Task: estimate the HSE06@PBE result for rhombohedral ordered Sn0.25Si0.75O2 in R3m (under an applied pressure of 7.5 GPa).
Answer: theoretical minimum direct energy gap 5.298 eV

Task: estimate the GW (G₀W₀@PBE) result for 2H-tungsten(IV) selenide ((0001) plane strained biaxially by -0.75%).
Answer: theoretical E_gap 1.37 eV
Measurements on unstrained WSe2 (2H, P63/mmc) find a band gap of 1.3 eV (time-resolved ARPES).

Task: estimate the PBEsol result for tetragonal BaAl2HfO6 in P4/mmm.
Answer: mean atomic volume 10.3 A^3/atom

Task: estimate the PBEsol result for orthorhombic HfTiN in Cmmm (+3.6% axial strain along [001] at fixed cross-section).
Answer: mean nearest-neighbour (NN) spacing 2.129 angstrom, minimum first-shell distance around Ti 2.095 angstrom and maximum first-shell Ti–neighbour separation r_max 2.127 angstrom

Task: estimate the PBE result for monoclinic Ru3Rh2 in C2/m.
Answer: mean atomic volume 13.9 A^3/atom

Task: estimate the PBE result for Hf2TaNbC4 in P4mm.
Answer: mean density of states in a window of roughly ±0.4 eV centred on E_F 0.273 states/eV per atom

Task: estimate the r2SCAN result for Zn2SSe in Cm.
Answer: mean atomic volume 21.1 A^3/atom

Task: estimate the PBE result for KMnS2 in C2/c (+1.6% uniaxial strain along [100], other dimensions held).
Answer: largest on-site spin moment 1.716 Bohr magnetons, E(ε) − E(0) 0.449 meV/atom and σ (uniaxial, tension positive) 0.487 GPa